Simulation summary

When Zn2GaSi [Fm-3m] (at 12 GPa) is calculated with GGA-PBE, the mean atomic volume is 14.6 A^3/atom. When CoPdCu intermetallic [P-3m1, No. 164] (ε_biax = -1.5% in the (0001) plane) is calculated with WC, the D(E) averaged from about 0.2 eV below to about 0.2 eV above E_F is 0.892 states/eV per atom, the degree of spin polarisation around E_F is -60.15 % and the maximum spin magnetic moment on a single atom is 1.715 μ_B. When Na₂Pb₆BiSbO₁₂ [R-3, No. 148] is calculated with GGA-PBE, the m_e* is 2.49 m_e. When HfO₂ (hafnium oxide) [Pca2₁, No. 29] is calculated with GGA-PBE, the mean atomic volume is 11.3 A^3/atom. Measurements on HfO2 (P21/c) find a volume of 11.53 Å³/atom (diffraction). When In2GeSiO7 [Cm] (+2% biaxial strain in the (010) plane) is calculated with GGA-PBEsol, the E(ε) − E(0) is 5.468 meV/atom and the mean in-plane normal stress in the tension-positive convention is 3.624 GPa. When LiAgAuSn [F-43m] is calculated with DFT-LDA, the D(E) averaged from about 0.2 eV below to about 0.2 eV above E_F is 0.222 states/eV per atom. We ran GGA-PBE on BaLi₂Se₂ (barium lithium selenide) [I4/mmm, No. 139] and found that its computed smallest valence-to-conduction band gap at the same k-point is 1.644 eV. We ran optB88-vdW on TaSe2 [Pa-3] and found that its D(E) averaged from about 0.4 eV below to about 0.4 eV above E_F is 1.029 states/eV per atom, its polycrystalline shear modulus in the Voigt-Reuss-Hill approximation is 37.62 GPa, its E_VRH is 100.9 GPa, its energy relative to the 2H phase is 453.8 meV/atom, its Poisson's ratio (Voigt–Reuss–Hill average) is 0.341 and its polycrystalline P-wave velocity is 4.277 km s⁻¹. We ran PET-OMat-S (machine-learned potential) on TaTi₂NbO₈ (tantalum titanium niobium oxide) [Pmmm, No. 47] and found that its mean atomic volume is 11.5 A^3/atom. We ran GGA-PBEsol on CuGa2Al3O8 [Cm] and found that its formation energy per atom is -2.30 eV/atom. When GaAl₅P₆ (gallium aluminum phosphide) [Pm, No. 6] is calculated with GGA-PBE (remark: doubtful: it includes the strain energy of another functional's geometry), the formation energy per atom is -0.60 eV/atom. We ran PET-MAD-S 1.6 (machine-learned potential) on TaVS5 [P2/m] and found that its K_0 is 55 GPa. We ran GGA-PBE on Ni2InSb [Immm] (at 2 GPa) and found that its longest Ni–neighbour distance in the first coordination sphere is 3.187 Å and its volumetric strain is -2.013 %. When MoReS₄ (molybdenum rhenium sulfide) [Cm, No. 8] (ε_biax = +0.5% in the (100) plane) is calculated with PBE+D3(BJ), the longest Mo–neighbour distance in the first coordination sphere is 2.447 Å and the perpendicular strain ε_⊥ along the (100) normal is -0.380 %. We ran vdW-DF-C09 on LiZnN (lithium zinc nitride) [F-43m, No. 216] and found that its K_0 is 162 GPa. We ran GGA-PBE on CsCl-type YRh and found that its polycrystalline shear modulus in the Voigt-Reuss-Hill approximation is 35.25 GPa, its E_VRH is 95.49 GPa, its elastic modulus C11 is 154.3 GPa, its elastic modulus C12 is 87.04 GPa, its elastic modulus C44 is 36.37 GPa and its Poisson's ratio (Voigt–Reuss–Hill average) is 0.355.